Task: estimate the AM05 result for C incorporated on the N sublattice (site 2 of 2) in Ga7N2P2As3 (P1, triclinic) (1 in every 4 substituted).
Answer: theoretical widest DOS gap near the Fermi level E_F 0.221 eV and theoretical occupied-unoccupied gap 0.000 eV

Task: estimate the r2SCAN result for tungsten diarsenide (WAs2) (C2/m, monoclinic).
Answer: cell parameter a 9.076 Å, unit-cell parameter b 3.349 Å, c lattice constant 7.711 Å and lattice angle β of the conventional cell 119.4 degrees
When it is measured, a = 9.079, b = 3.318, c = 7.692 Å (on the paper's own axes).

Q: What does MACE-MPA-0 (machine-learned potential) give for Cu substituting for Zn in ZnInGeAs3 (Cm) (1 in 6)?
A: The ΔE_sub is 0.6 eV.

Task: estimate the r2SCAN result for Cd2Zn3S3Se2 (11-20) (R3m, rhombohedral) (4.0 Å thick).
Answer: theoretical smallest direct gap 2.713 eV

Q: What does optB88-vdW give for a neutral Te vacancy defect in SnGeSeTe (Pm, monoclinic) (32-atom supercell, referenced to the pure elements)?
A: The E_f is 1.8 eV.

Q: What does PBEsol give for ScRu3Sn2 (P-3m1, trigonal)?
A: The heat of formation is -0.4 eV per atom.

Q: What does r2SCAN+rVV10 give for a neutral S-on-Se antisite (site 1 of 5) in Ta2Mo2S3Se5 (P3m1) (48-atom cell, from the pure elements)?
A: The E_f is -0.4 eV.

Q: What does HSE06 give for MnPtTe4 (P2/m, monoclinic)?
A: The net spin moment is 0.5 μ_B/atom.